DFT results

At the HSE03 level, Ti₄Co₇Ni in #10 (at 10 GPa) shows an atomic volume of 11.3 Å³ per atom.
At the PBEsol level, ZrV₂GaN in #63 shows a longitudinal wave speed cL in a polycrystal of 6.153 km/s, a polycrystalline transverse sound velocity of 3.271 km/s and a θD^el of 460.8 K.
Experimentally, unstrained SnTe (Fm-3m) has a volume of 31.45 Å³/atom (diffraction). At the LDA level, rock-salt SnTe in #225 (+2% uniaxial strain along [110]) shows an atomic volume of 30.8 Å³ per atom.
At the optB88-vdW level, Ag₂Zn in #139 (-1.2% biaxial strain in the (100) plane) shows a calculated bandgap of 0.00 eV.
According to PBEsol, NaLiCdO₂ in #12 (remark: without LO-TO splitting) has a highest optical phonon frequency at Γ of 544 cm-1.
At the r2SCAN level, Co5Al in Cmmm shows a formation energy per atom of -0.13 eV atom⁻¹.
At the r2SCAN level, Sn₄SSeTe₂ in #160 (+2.4% biaxial strain in the (11-20) plane) shows a half-trace of the in-plane stress tensor (compression negative) of 1.267 GPa.
At the r2SCAN+SOC level, Mg2Y2HgAu3 in I4mm shows a formation energy per atom of -0.71 eV atom⁻¹.
At the PBEsol level, Ag₅In in #189 shows a mean density of states in a window of roughly ±0.2 eV centred on EF of 0.278 states/eV per atom, a modulus of rigidity (Hill average) of 26.33 GPa, a polycrystalline Young's modulus (Hill) of 73.15 GPa, an elastic stiffness constant C11 of 147.0 GPa, an elastic stiffness constant C12 of 108.2 GPa and an elastic stiffness constant C13 of 74.69 GPa.
At the LDA level, TaW₂Mo in #216 shows a formation energy per atom of -0.12 eV atom⁻¹.
At the r2SCAN level, InSnAs in #216 shows an atomic volume of 28.7 Å³ per atom.
According to PBEsol, In₂Ga₂Al₃As₇ in #160 has an atomic volume of 24.3 Å³ per atom.